NiSi2 on Si, type A, Pt first, 1/3 Sb in plane 0, doped to 3 × 10²⁰ cm⁻³
functional: GGA-PBEsol
separation work: 2.39 J/m^2
depth of the electron chemical potential in the slab's own bands: 0.00 eV

BaCuScTe$_3$ (space group Cmcm)
functional: HSE
computed minimum direct band gap: 1.25 eV

hexagonal LaBr$_3$, NM calculation
functional: r²SCAN
formation energy: -2.3 eV/atom
lab value: LaBr3 (P63/m): formation enthalpy -904.3 kJ/mol (298.15 K, quoted from Cordfunke and Konings' critical assessment)

Ru$_2$Os$_2$Ir$_3$ (space group P$\bar{3}$m1)
functional: r²SCAN
volume per atom: 14 A^3/atom